First-principles data

Task: estimate the DFT (PBEsol) result for ZnS (space group P63mc) (+2.4% axial strain in the [11-20] direction).
Answer: cell volume per atom 19.4 Å³/atom
Measurements on unstrained ZnS (8-layer polytype, P63mc) find a volume of 19.71 Å³/atom (diffraction).

Q: What does DFT (PBEsol) give for rutile RuO2 (+1.5% [110]/[001] shear strain)?
A: The N(E) within ~0.2 eV of EF is 0.589 states/eV per atom, the strain-induced change in total energy is 0.827 meV per atom and the shear stress σs is 1.725 GPa.

Q: What does MVS give for Cu8Ge (space group I4/mmm) (pressure: 20 GPa)?
A: The N(E) within ~0.2 eV of EF is 0.255 states/eV per atom.

Q: What does r2SCAN+D3(BJ) give for TaZrHfSe6 (space group P3m1)?
A: The N(E) within ~0.2 eV of EF is 0.304 states/eV per atom.